{"compound": "YScTa2O8", "space_group": "P2", "method": "PBEsol", "remark": "doubtful", "electron effective mass m* [m_e]": 1.71}
{"compound": "In2AlP3", "space_group": "P-3m1", "method": "PBEsol", "electronic DOS in a window of about ±0.2 eV centered on the Fermi energy [states/eV per atom]": 0.474}
{"compound": "Ta3Ge5Si", "space_group": "C2", "method": "rev-vdW-DF2", "electronic DOS in a window of about ±0.4 eV centered on the Fermi energy [states/eV per atom]": 0.313}
{"compound": "(0001) β-trigermanium tetranitride surface", "space_group": "P63/m", "system": "7.7 Å thick layer", "method": "revPBE+D3(BJ)", "EA [eV]": 5.01}
{"compound": "(001) zirconium orthogermanate surface", "space_group": "I41/a", "system": "10.5 Å thick layer", "method": "PBE", "remark": "doubtful: it includes the strain energy of another functional's geometry", "surface energy [J m-2]": 0.93}
{"compound": "rocksalt caesium chloride", "method": "r²SCAN+D3(BJ)", "V/N [A^3/atom]": 41.8, "lab value": "volume = 43.24 Å³/atom (diffraction)"}
{"compound": "MgTiO3", "system": "(0001) film, about 9 Å thick, with Sn for the outermost Mg", "method": "HSE03", "calculated energy band gap [eV]": 3.77}
{"compound": "ScGaN2", "space_group": "P3m1", "method": "AM05", "calculated direct gap E_g,dir [eV]": 2.349}
{"compound": "(010) Ge5STe4 surface", "space_group": "Cm", "system": "4.1 Å thick layer", "method": "PBEsol", "calculated energy band gap [eV]": 0.53}
{"compound": "WMoB4", "space_group": "R3m", "method": "PET-MAD-S 1.6 (machine-learned potential)", "bulk elastic modulus [GPa]": 255}
{"compound": "NaLiTa2O6", "space_group": "R3", "method": "PBE", "ρ [g/cm³]": 6.496, "mean nearest-neighbour (NN) spacing [Å]": 1.998, "cell length a [Å]": 5.332, "c-axis length [Å]": 15.20, "average bond length from Ta to its 3 closest atoms [Å]": 1.930}
{"compound": "(010) MgCdZn2O4 surface", "space_group": "Amm2", "system": "8.0 Å thick layer", "method": "LDA", "E_vac − E_F [eV]": 5.35}
{"compound": "B1 tantalum(IV) carbide", "method": "r2SCAN", "remark": "doubtful", "electronic DOS in a window of about ±0.4 eV centered on the Fermi energy [states/eV per atom]": 0.302}
{"compound": "(10-10) δ′-niobium(III) nitride surface", "system": "10.3 Å thick layer", "method": "PBE+D2", "calculated energy band gap [eV]": 0.00, "lab value": "bulk NbN (Fm-3m): band gap = 0 eV (a metal, no gap)"}
{"compound": "(110) AgO4I surface", "space_group": "I-42m", "system": "14.7 Å thick layer", "method": "HSE06@PBE", "ionization potential [eV]": 7.98}
{"compound": "TiTaSi4", "space_group": "Pmma", "system": "(100) surface, 7.1 Å film", "method": "LDA", "surface energy [J m-2]": 1.75}
{"compound": "MgPbCSe", "space_group": "R3m", "method": "PBEsol", "electronic DOS in a window of about ±0.2 eV centered on the Fermi energy [states/eV per atom]": 0.261, "average electron speed at the Fermi level [10⁵ m/s]": 2.695}
{"compound": "Ga2AlP3", "space_group": "P3m1", "method": "MACE-MPA-0 (machine-learned potential)", "V/N [A^3/atom]": 20.9}
{"compound": "HfZrN2", "space_group": "I41/amd", "system": "(001) surface, 6.8 Å film", "method": "PBEsol", "electronic DOS in a window of about ±0.2 eV centered on the Fermi energy [states/eV per atom]": 0.360}
{"compound": "(0001) tin(IV) oxide surface", "space_group": "P3121", "system": "10.6 Å thick layer", "method": "PBE", "EA [eV]": 5.69, "lab value": "SnO2 (P42/mnm): electron affinity = 4.8 eV"}
{"compound": "(11-20) Mg4GaBi surface", "space_group": "R-3m", "system": "7.0 Å thick layer", "method": "PET-MAD-S 1.6 (machine-learned potential)", "surface energy [J m-2]": 0.70}
{"compound": "(001) B27 titanium monosilicide surface", "system": "5.0 Å thick layer", "method": "PBEsol", "E_vac − E_F [eV]": 4.36}
{"compound": "BiAsSb6Se12", "space_group": "Pm", "method": "PBE+D3", "remark": "doubtful: it includes the strain energy of another functional's geometry", "ΔE_mix vs. R3m BiSb3Se6 and R3m AsSb3Se6 [meV atom⁻¹]": -0.434}
{"compound": "Ir2Cu", "space_group": "I4/mcm", "method": "PBEsol", "enthalpy of formation [eV atom⁻¹]": 0.43}